First-principles data

Crystal  Space group  Method  Average volume per atom [Å³ per atom]  measured
Fe5O3Br9  Cm  r2SCAN+U+rVV10  28.3  -
FeH$_{2}$F$_{5}$  C2/c, No. 15  r2SCAN  11.6  -
rhombohedral RaPbSe₂  R3̄m, rhombohedral  r2SCANh  34.5  -
CoCl$_{2}$  Cmce, No. 64  r2SCAN+rVV10  20.7  CoCl2 (R-3m): volume = 21.09 Å³/atom (diffraction)
HfZnF$_{6}$  Fm-3m, No. 225  r2SCAN  16.2  -
Ca3InGeI5  P3m1  optB86b-vdW  36.6  -
Ba2AuInO6  Fm-3m  r2SCAN+rVV10  14.0  -
YbAuGe  P63/mmc  r2SCAN  21.1  YbAuGe (Pnma): volume = 20.48 Å³/atom (diffraction)
IrVO4  Cc  r2SCAN  10.4  -
triclinic CuCoMnF₆  P1, triclinic  r2SCAN+U  12.3  -
10H-SiC  P3m1, No. 156  PBE  10.6  volume = 10.34 Å³/atom (diffraction)
Tl$_{2}$TiB$_{2}$O$_{6}$  R-3m, No. 166  r2SCAN+rVV10  13.2  -
SrBi2  P21/m  r2SCAN+rVV10  33.8  -
BeLiP  P4/nmm, No. 129  LAK  13.1  volume = 13.15 Å³/atom (diffraction)
FeCrO$_{5}$H  P-1, No. 2  r2SCAN  11.5  -
Ca$_{9}$K  P4/mmm, No. 123  r2SCAN  45.5  -
ZrSc$_{2}$As$_{2}$Se$_{2}$  R3m, No. 160  r2SCAN+rVV10  22.6  -
Ag$_{2}$RuO$_{6}$As  P-1, No. 2  PBEsol  13.0  -
CdB2O4  C2/c  HSE06  10.8  -
AuMgF$_{7}$  Imma, No. 74  r2SCAN  14.7  -
CaFeVO5  C2/c  r2SCAN+U  12.3  -
HgBaBr$_{2}$  Fm-3m, No. 225  r2SCAN+rVV10  31.3  -
Cs3W5S10F3  P-1  r2SCAN+rVV10  21.1  -
Ag$_{2}$Se  R-3, No. 148  r2SCAN  28.5  Ag2Se (P212121): volume = 19.86 Å³/atom (290 K, diffraction)